LiGaSe2 (Pna21) was studied in SCAN, where its calculated band gap equals 2.62 eV. Measurements on it find a band gap of 3.34 eV (single crystal, 298 K).
Mg2EuSb2 (P-3m1, no. 164) (structure from r2SCAN with the rVV10 vdW correction) was studied in HISS, where its calculated band gap equals 1.27 eV.
CdIn2S4 (Fd-3m) (on the r2SCAN structure) was studied in HISS, where its calculated band gap equals 2.76 eV. When it is measured, the band gap is 2.3 eV (thiospinel, powder, UV-vis/NIR diffuse reflectance).
WCl4 (C2/m, no. 12) was studied in HSE06, corrected for spin-orbit coupling, where its calculated band gap equals 1.40 eV.
TiOBr (Pmmn, no. 59) was studied in HSEsol, where its calculated band gap equals 1.96 eV. Experimentally, it has a band gap of 2.0 eV (single crystal, transmittance edge).
Nb2Cs3AsSe11 (Cc, no. 9) (structure from r2SCAN with the rVV10 vdW correction) was studied in HISS, where its calculated band gap equals 2.23 eV.
Within G₀W₀@PBE, tetragonal rutile SnO2 (single point on the r2SCAN geometry) is found to have a calculated band gap of 2.94 eV. In the lab, SnO2 (P42/mnm) shows a band gap of 3.6 eV (n-type).
Within PBE0, P2Se5 (P21/c, no. 14) (structure from r2SCAN with the rVV10 vdW correction) is found to have a calculated band gap of 2.68 eV.
Within r²SCAN0, Th2S3 (Pnma) is found to have a calculated band gap of 0.39 eV.
scheelite ZrGeO4 was studied in B3LYP, where its calculated band gap equals 5.94 eV.
demicheleite-(Cl) (BiSCl) (Pnma, no. 62) (structure from r2SCAN with the rVV10 vdW correction) was studied in QSGW, where its calculated band gap equals 3.23 eV. In the lab, it shows a band gap of 1.9 eV (powder).
Within LC-ωPBE, monoclinic NiP2 (single point on the r2SCAN geometry) is found to have a calculated band gap of 5.19 eV. In experiments on NiP2 (C2/c), the optical gap is 0.73 eV (300 K, direct).
scheelite-type MoBaO4 (single point on the r2SCAN geometry) was studied in G₀W₀@r²SCAN, plus r²SCAN's shift by spin-orbit coupling, where its calculated band gap equals 6.60 eV. Experiment gives it an optical gap of 4.43 eV (at an unstated temperature, by optical absorption, on a single crystal).
β-AlK3F6 was studied in HSE06+D3, where its calculated band gap equals 9.03 eV.
cubic perovskite NbKO3 was studied in B3LYP, where its calculated band gap equals 3.17 eV.
Within HSE06+D3, demicheleite-(Br) (BiSBr) (Pnma, no. 62) is found to have a calculated band gap of 2.63 eV. Experimentally, it has an optical gap of 1.96 eV (optical absorption).
Within HSE06 with spin-orbit coupling, ZrCuRbSe3 (Cmcm, no. 63) (structure from r2SCAN with the rVV10 vdW correction) is found to have a calculated band gap of 0.94 eV. When it is measured, the band gap is 0.95 eV (diffuse reflectance).
Within PBEsol-1/2, chalcopyrite FeCuS2 (single point on the r2SCAN geometry) is found to have a calculated band gap of 0.69 eV. In the lab, it shows a band gap of 0.53 eV.
BaCuB2O5 (C2) was studied in HSEsol, where its calculated band gap equals 3.79 eV.
Within r²SCANh, HgBaS2 (Pmc21, no. 26) (structure from r2SCAN with the rVV10 vdW correction) is found to have a calculated band gap of 1.98 eV.
rock-salt BaTe (structure from r2SCAN with the rVV10 vdW correction) was studied in HSE06 with spin-orbit coupling, where its calculated band gap equals 2.01 eV.
Within r²SCAN0, defect chalcopyrite Ga2HgS4 is found to have a calculated band gap of 3.63 eV. In the lab, it shows a band gap of 2.84 eV (defect chalcopyrite, 298 K).
Cs2Sb (Pnma, no. 62) (structure from r2SCAN with the rVV10 vdW correction) was studied in HSE06 hybrid DFT (remark: it relaxed far from the starting structure), where its calculated band gap equals 0.88 eV.
Bi3TeO9B (P63, no. 173) (single point on the r2SCAN geometry) was studied in G₀W₀@HSE06, where its calculated band gap equals 4.82 eV.
Within G₀W₀@HSE06, Ge (single point on the r2SCAN geometry) is found to have a calculated band gap of 0.95 eV.
Within rVV10, monoclinic ZrO2 (P21/c) is found to have a calculated band gap of 3.54 eV. Experiment gives it a band gap of 5.3 eV.
Ga3Fe (P42/mnm, no. 136) (single point on the r2SCAN geometry) was studied in HSE06 with spin-orbit coupling, where its calculated band gap equals 0.95 eV.
Tl3PS4 (Pnma, no. 62) (structure from r2SCAN with the rVV10 vdW correction) was studied in G₀W₀@HSE06, where its calculated band gap equals 3.24 eV. As measured, it has a band gap of 2.0 eV (from S K emission and absorption edges, error 0.2 eV, X-ray emission and absorption).
BaCuSF (P4/nmm) (on the r2SCAN structure) was studied in HSE06 with spin-orbit coupling, where its calculated band gap equals 2.76 eV. Measurements on BaCuSF (P4/nmm) find a band gap of 3.2 eV (P4/nmm, 298 K, bulk, undoped).
Within HSE06 hybrid DFT, In2Li2SiSe6 (Cc, no. 9) (structure from r2SCAN with the rVV10 vdW correction) is found to have a calculated band gap of 2.46 eV. As measured, it has a band gap of 2.54 eV (powder).
D-type Er2S3 (single point on the r2SCAN geometry) was studied in mTASK (remark: 4f levels left out), where its calculated band gap equals 2.81 eV. As measured, it has a band gap of 2.58 eV (monoclinic, single crystal).
Within DFT (PBE), rock-salt AgF (Fm-3m, no. 225) is found to have a calculated band gap of 0.00 eV. In experiments on it, the band gap is 2.8 eV.